DFT results

Cu3In2GaSe6 (C2, monoclinic) | DFT-HSE06 | computed smallest valence-to-conduction band separation at the same k-point: 0.95 eV | computed fundamental gap including spin–orbit effects: 0.87 eV | computed lowest direct bandgap including spin-orbit interaction: 0.87 eV
Cs3K2AuBi2 (R-3m, rhombohedral) | DFT-HSE06 | computed smallest valence-to-conduction band separation at the same k-point: 1.53 eV | computed fundamental gap including spin–orbit effects: 0.63 eV | computed lowest direct bandgap including spin-orbit interaction: 1.14 eV
Bi2Te2S (P21/m, monoclinic) | DFT-HSE06 | computed smallest valence-to-conduction band separation at the same k-point: 0.94 eV | computed fundamental gap including spin–orbit effects: 0.17 eV | computed lowest direct bandgap including spin-orbit interaction: 0.37 eV [experiment: Bi2Te2S (R-3m): band gap 0.22 eV (polycrystal, from the Seebeck coefficient against temperature)]
borcarite Ca4Mg[B4O6(OH)6](CO3)2 | r2SCAN+rVV10 | computed smallest valence-to-conduction band separation at the same k-point: 5.61 eV
Ca5Y3Mn3Ti5O24 (P1, triclinic) | DFT-HSE06 | computed smallest valence-to-conduction band separation at the same k-point: 2.06 eV
K2NpSe3 (C2/m, monoclinic) | DFT-HSE06 | computed smallest valence-to-conduction band separation at the same k-point: 2.52 eV
Na3PaGe2S6 (C2/m, monoclinic) | DFT-HSE06 | computed smallest valence-to-conduction band separation at the same k-point: 2.35 eV | computed fundamental gap including spin–orbit effects: 2.14 eV | computed lowest direct bandgap including spin-orbit interaction: 2.22 eV
Cs2CuBr7 (I4/mmm, tetragonal) | DFT-HSE06 | computed smallest valence-to-conduction band separation at the same k-point: 1.16 eV | computed fundamental gap including spin–orbit effects: 1.14 eV
Bi2ZnMnO6 (P4mm) | DFT-HSE06 | computed smallest valence-to-conduction band separation at the same k-point: 2.01 eV | computed fundamental gap including spin–orbit effects: 1.80 eV
TiTcPtGa (F-43m, cubic) | DFT-HSE06 | computed smallest valence-to-conduction band separation at the same k-point: 0.39 eV | computed fundamental gap including spin–orbit effects: 0.39 eV | computed lowest direct bandgap including spin-orbit interaction: 0.39 eV
Bi2BrF5 (Immm, orthorhombic) | DFT-HSE06 | computed smallest valence-to-conduction band separation at the same k-point: 4.62 eV | computed fundamental gap including spin–orbit effects: 3.62 eV | computed lowest direct bandgap including spin-orbit interaction: 3.62 eV
PbBiO2At (I4mm) | DFT-HSE06 | computed smallest valence-to-conduction band separation at the same k-point: 2.39 eV | computed fundamental gap including spin–orbit effects: 1.00 eV | computed lowest direct bandgap including spin-orbit interaction: 1.06 eV
BaCuAsS4 (I-4) | DFT-HSE06 | computed smallest valence-to-conduction band separation at the same k-point: 2.07 eV | computed fundamental gap including spin–orbit effects: 2.07 eV
cubic Sc2O3 (Ia-3) | DFT-HSE06 | computed smallest valence-to-conduction band separation at the same k-point: 5.69 eV | computed fundamental gap including spin–orbit effects: 5.68 eV [experiment: band gap 6.0 eV (cubic), band gap 5.7 eV]
PtTi3S8 (R-3m, rhombohedral) | DFT-HSE06 | computed smallest valence-to-conduction band separation at the same k-point: 0.79 eV | computed fundamental gap including spin–orbit effects: 0.73 eV | computed lowest direct bandgap including spin-orbit interaction: 0.73 eV
BiGa2AlS6 (C2/c, monoclinic) | DFT-HSE06 | computed smallest valence-to-conduction band separation at the same k-point: 2.38 eV | computed fundamental gap including spin–orbit effects: 1.88 eV | computed lowest direct bandgap including spin-orbit interaction: 1.96 eV
Li2MgZnF6 (R3, rhombohedral) | DFT-HSE06 | computed smallest valence-to-conduction band separation at the same k-point: 8.43 eV | computed fundamental gap including spin–orbit effects: 8.37 eV
C2H2KN5O2 (P21/c, monoclinic) | r2SCAN+rVV10 | computed smallest valence-to-conduction band separation at the same k-point: 4.25 eV
Fr2AmF6 (P-3m1) | DFT-HSE06 | computed smallest valence-to-conduction band separation at the same k-point: 3.47 eV
Rb2Sc2SnS6 (C2/m) | DFT-HSE06 | computed smallest valence-to-conduction band separation at the same k-point: 2.65 eV | computed fundamental gap including spin–orbit effects: 2.17 eV | computed lowest direct bandgap including spin-orbit interaction: 2.65 eV
NaAsO3NH3 (P63, hexagonal) | DFT-r2SCAN | computed smallest valence-to-conduction band separation at the same k-point: 4.75 eV
K3Gd(BH4)6 (P21/c, monoclinic) | DFT-HSE06 | computed smallest valence-to-conduction band separation at the same k-point: 6.27 eV
SrCaSi (P-62m, hexagonal) | DFT-HSE06 | computed smallest valence-to-conduction band separation at the same k-point: 0.24 eV | computed fundamental gap including spin–orbit effects: 0.24 eV | computed lowest direct bandgap including spin-orbit interaction: 0.24 eV
C20H28MgNa2O26 (C2/m, monoclinic) | DFT-HSE06 | computed smallest valence-to-conduction band separation at the same k-point: 3.57 eV | computed fundamental gap including spin–orbit effects: 3.57 eV